DFT results

tetragonal Sc4Sn2N (space group I4/mmm)
functional: HSE03
DOS within ~0.4 eV of E_F: 0.606 states/eV per atom

scheelite-type calcium molybdenum oxide (001) surface, 8.5 Å film
functional: HSE06
calculated band gap: 4.83 eV
observed: bulk CaMoO4 (tetragonal scheelite, I41/a): band gap = 4.5 eV (single crystal, optical absorption)

tetragonal Fe5Co4Ni (space group P4/m)
functional: PBEsol
length of lattice vector a: 6.231 Å
unit cell dimension c: 2.822 Å

monoclinic Sc2MnNiO6 (010) surface (space group P2_1/c), 8.0 Å film
functional: HISS
remark: not the ground state
valence band maximum below the vacuum level: 7.51 eV

LaNiO3 (space group R-3c), (11-20) surface, 5.4 Å film
functional: AM05
DOS within ~0.2 eV of E_F: 0.455 states/eV per atom
degree of spin polarisation around E_F: -37.47 %
maximum atom-resolved spin moment: 0.733 Bohr magnetons

tetragonal HfPdCu (space group P4/mmm)
functional: r2SCAN
length of lattice vector a: 3.363 Å
unit cell dimension c: 8.419 Å
density: 12.16 g/cm^3
average nearest-neighbor distance: 2.743 Å
shortest interatomic distance: 2.722 Å

orthorhombic V2WCr3 (space group Cmmm)
functional: rMS-RPBEl
remark: doubtful: it includes the strain energy of another functional's geometry
E_f: -0.02 eV per atom

cubic NaAg3S2 (space group Fd-3m), nickel substituting for silver (Ni_Ag), 1 in 12
functional: r2SCAN
calculated max. energy gap near E_F: 0.685 eV
calculated HOMO-LUMO energy gap ΔE_HL: 0.685 eV